NbVI₆ in P3̄1m, Liᵢ⁰ defect, pure-element reservoirs, 24-atom supercell; r²SCAN+D3(BJ); defect formation energy -1.97 eV
CrRh6Pd in P4/mmm; DFT (LDA); electronic density of states near the Fermi level (within about 0.4 eV) 1.244 states/eV per atom; spin polarization P close to the Fermi level 10.84 %; largest single-site spin moment (m_max) 1.322 μB
SrCo₂N₂(1 0 0) surface in I4/mcm, d_slab = 12.0 Å; SCAN+rVV10; work function 3.36 eV
LiCaCoH6, (110) film, about 9 Å thick; DFT-HSE06; electron affinity (EA) 2.22 eV
Rh3NiZn4 in P4/mmm, Ag substituting for Rh (8-fold site), 1 in 12; HSE03 (remark: doubtful); electronic density of states near the Fermi level (within about 0.4 eV) 0.328 states/eV per atom
Hg3Zn2Te5 in R3m; DFT-PBEsol; polycrystalline shear modulus in the Voigt-Reuss-Hill approximation 16.71 GPa; Hill Young's modulus E_H 44.53 GPa; elastic modulus C11 69.09 GPa; elastic modulus C12 32.30 GPa; elastic modulus C13 29.55 GPa; elastic modulus C33 78.58 GPa
MgCd2Hg2S5 in I-4m2, (100) surface, 4.1 Å film; r²SCAN+D4; surface energy 0.43 J m-2
CaZn2Si2 in I4/mmm; DFT-PBEsol; electronic density of states near the Fermi level (within about 0.2 eV) 0.203 states/eV per atom
RhPtGe2 in Pmn21, (100) surface, 9.1 Å film; DFT-PBEsol; work function 4.77 eV
rutile RuO₂, As_Ru defect, 1/8 substitution; DFT-r2SCAN; electronic density of states near the Fermi level (within about 0.4 eV) 0.544 states/eV per atom
ordered Hg₀.₂₅Zn₀.₇₅S₀.₇₅Se₀.₂₅ in P3m1, In_Zn defect (site 6 of 6), 1/18 substitution; DFT-r2SCAN; a 3.965 Å; c-axis length 26.17 Å; average distance from the impurity site to the 4 nearest atoms 2.596 Å; atomic volume change ΔΩ/Ω_0 1.929 %
Mg₁₅Bi in P6̄m2, Mn_Mg defect (site 2 of 5), 1/30 substitution; DFT-r2SCAN; a 6.368 Å; c-axis length 10.28 Å; average distance from the impurity site to the 12 nearest atoms 3.129 Å; atomic volume change ΔΩ/Ω_0 -1.253 %
FePtPd2Ni4 in Pmmm, neutral Fe-on-Pt antisite, 32-atom cell; DFT-PBEsol; average outward relaxation of the first-neighbor shell around the defect -0.046 Å; maximum host-atom displacement Δr_max 0.059 Å
BiTeO3I in P21/c, Sb substituting for Bi, 1 in 4; rVV10 (remark: doubtful: the cell isn't fully relaxed); substitution energy E_sub 0.40 eV
ordered Hf₀.₅Zr₀.₅N in P321; DFT-PBEsol; V/N 12.7 A^3/atom
Mg₂PdAu₈ in C2/m; DFT-PBEsol; electronic density of states near the Fermi level (within about 0.4 eV) 0.280 states/eV per atom; polycrystalline shear modulus in the Voigt-Reuss-Hill approximation 39.75 GPa; Hill Young's modulus E_H 109.5 GPa; ν_H 0.377; v_L (polycrystal) 3.588 km/s; S-wave velocity of the polycrystalline material 1.593 km/s
Ti₄Co₃Pd(112̄0) surface in R3̄m, d_slab = 10.6 Å; DFT-PBEsol; calculated band gap 0.00 eV
ordered Sr₀.₅Ca₀.₅TiN₂ in P4mm, Srᵢ⁰ defect, 32-atom host supercell; PBEsol0 (remark: doubtful); M_tot per cell 0.500 μB; largest single-site spin moment (m_max) 0.069 μB
Cr₈Ru₅(101̄1) surface in R3̄m, d_slab = 3.9 Å; DFT-r2SCAN; work function 4.47 eV
Ca2Pd3Sb in P63/mmc, (10-10) surface, 14.5 Å film; DFT-r2SCAN; work function 2.94 eV
VCuAl, (001) film, about 8 Å thick, with Au for the outermost Cu; rev-vdW-DF2+SOC; work function 5.20 eV
Rh6Al2B in Fm-3m, Sn substituting for Al, 1 in 8; DFT-HSE06; electronic density of states near the Fermi level (within about 0.4 eV) 0.448 states/eV per atom
ordered Hf₀.₅Zr₀.₂₅Ti₀.₂₅N(112̄0) surface in R3̄m, d_slab = 7.9 Å; DFT-r2SCAN; average nearest-neighbor distance ⟨d_NN⟩ 2.112 Å; slab thickness between the outermost nuclei 6.628 Å; minimum distance between any two atoms 1.984 Å
Sc₂C in P3̄m1; DFT-HSE06; calculated band gap 0.00 eV
TiP₂O₆F₂ in P3̄m1, atomically thin sheet, thickness of 2 layers; HSE06+D3; CBM effective mass 0.98 mₑ
CrFeCo₂ in I4̄m2; MACE-MPA-0 (machine-learned potential); elastic modulus C44 137.7 GPa; ν_H 0.290; v_L (polycrystal) 5.718 km/s; S-wave velocity of the polycrystalline material 3.109 km/s; Debye temperature (elastic) 465.4 K
In₆AsSb₅ in Amm2, Sb_In⁰ defect (site 2 of 4), pure-element reservoirs, 24-atom supercell; DFT-HSE06 (remark: doubtful: it includes the strain energy of another functional's geometry); defect formation energy 0.49 eV
MgCoCuO₃ in Pmn2₁; PET-OMat-S (machine-learned potential); V/N 10.1 A^3/atom
open-framework Si (Si24) in Cmcm, W substituting for Si (site 2 of 3), 1 in 36; HISS; calculated largest energy gap near the Fermi level 1.258 eV; calculated electronic gap between occupied and empty levels 1.258 eV; M_tot per cell 2 μB; largest single-site spin moment (m_max) 1.341 μB; vs experimental value: undoped Si (Cmcm): band gap 1.29 eV (powder, optical absorption edge)
ScMoC₂(112̄0) surface in P6₃/mmc, d_slab = 6.2 Å; r²SCAN+rVV10; surface energy 3.01 J m-2
CdTe(1 0 0) surface in Pnma, d_slab = 14.1 Å; DFT-PBEsol; ionization energy 5.44 eV; vs experimental value: CdTe (F-43m): ionisation energy 5.9 eV (photoemission threshold)
Sc₄FeGa(0 0 1) surface in C2/c, d_slab = 10.6 Å; DFT (LDA); electronic density of states near the Fermi level (within about 0.2 eV) 1.117 states/eV per atom